When NaLiSnTeO6 (R3) is calculated with r²SCAN, the calculated E$_{g}$ (direct) is 3.612 eV.
We ran GGA-PBEsol on tetragonal CrAl$_{3}$ (I4/mmm) (+1% uniaxial strain along [001]) (remark: not the ground state) and found that its net spin moment is 0.52 μB/atom.
We ran GGA-PBEsol on HfCoAl5 (P4/mmm) and found that its density of states within about 0.2 eV of the Fermi energy is 0.341 states/eV per atom.
When monoclinic CaMgAg$_{3}$AuIn$_{2}$ (Cm) is calculated with rMS-RPBEl, the calculated bandgap energy is 0.00 eV.
We ran HSE06 on SrMg2P2 (I4/mmm) and found that its calculated bandgap energy is 1.24 eV.
When orthorhombic Ru$_{3}$Ni$_{5}$ (Cmmm) is calculated with r²SCAN, the density of states within about 0.2 eV of the Fermi energy is 1.477 states/eV per atom.
We ran WC on orthorhombic Ca$_{3}$LaSe$_{4}$ (Cmmm) (on the lattice of Sr3LaSe4) and found that its density of states within about 0.2 eV of the Fermi energy is 0.344 states/eV per atom.
We ran r²SCAN+D3(BJ) on orthorhombic CH$_{2}$ClI (Pna2$_{1}$) (-0.5% biaxial strain in the (001) plane) and found that its m$_{e}$* is 1.35 m0.
We ran LDA on MnSi2 (Fm-3m) and found that its density of states within about 0.2 eV of the Fermi energy is 1.110 states/eV per atom, its average Fermi velocity is 3.309 10⁵ m/s, its highest spin moment of any atom is 0.000 μB and its spin polarization P close to the Fermi level is -16.98 %.
When monoclinic ScHf$_{2}$TaC$_{4}$ (P2/m) is calculated with AM05, the density of states within about 0.2 eV of the Fermi energy is 0.158 states/eV per atom.
We ran GGA-PBEsol on MgLuCu2 (Cmcm) and found that its formation energy per atom is -0.12 eV/atom.
We ran GGA-PBEsol on tetragonal V$_{3}$MoC$_{4}$ (I4/mmm) (remark: without LO-TO splitting) and found that its highest phonon wavenumber at q = 0 (without LO–TO splitting) is 703 cm⁻¹.
We ran PET-OMAD-S (machine-learned potential) on tetragonal MgAu$_{5}$Ag$_{2}$ (I4/mmm) (+1.5% biaxial strain in the (100) plane) and found that its E$_{strain}$ is 2.824 meV atom⁻¹ and its mean in-plane stress (negative in compression) is 1.744 GPa.
We ran r²SCAN on rhombohedral manganese silicon nitride (R$\bar{3}$m) (on the lattice of MnCN2) and found that its net spin moment is 0.00 μB/atom.
We ran GGA-PBEsol on AuCoS2 (P2/c) (remark: without LO-TO splitting) and found that its highest phonon wavenumber at q = 0 (without LO–TO splitting) is 410 cm⁻¹.
When trigonal Cs$_{2}$NiTeO$_{6}$ (P$\bar{3}$m1) is calculated with HSE06, the cell volume per atom is 18.6 A^3/atom.
When unstrained Pu (P21/m) is measured, the volume is 20.03 Å³/atom (diffraction). When orthorhombic plutonium (Fddd) (+1.2% biaxial strain in the (010) plane) is calculated with r²SCAN, the cell volume per atom is 17.5 A^3/atom.
When tetragonal ordered Ba$_{0.5}$Ca$_{0.5}$SnO$_{3}$ (P4/mmm) is calculated with SevenNet-0 (machine-learned potential), the cell volume per atom is 14.0 A^3/atom.
We ran HSE06 on tetragonal Ba$_{2}$Ca$_{2}$PBiS (I4mm) and found that its calculated E$_{g}$ (direct) is 0.972 eV and its harmonic average of the effective mass of holes over crystal directions is 0.299 m0.
We ran PET-OMat-S (machine-learned potential) on rhombohedral ordered Mg$_{0.5}$Hg$_{0.25}$Zn$_{0.25}$Se (R3m) (remark: without LO-TO splitting) and found that its highest phonon wavenumber at q = 0 (without LO–TO splitting) is 306 cm⁻¹.
When hexagonal NiSnPd$_{3}$Al (P$\bar{6}$m2) is calculated with HSE12s, the calculated bandgap energy is 0.00 eV.
When tetragonal CuAl$_{8}$ (I4/mmm) is calculated with r²SCAN+rVV10, the cell volume per atom is 15.3 A^3/atom.
We ran GGA-PBEsol on monoclinic Li$_{7}$Mn$_{5}$O$_{12}$ (P2/m) (-1% biaxial strain in the (100) plane) and found that its cell volume per atom is 8.0 A^3/atom.
When C4H7BrINTe2 (Cc) is calculated with DD-r²SCANH, the calculated bandgap energy is 3.70 eV.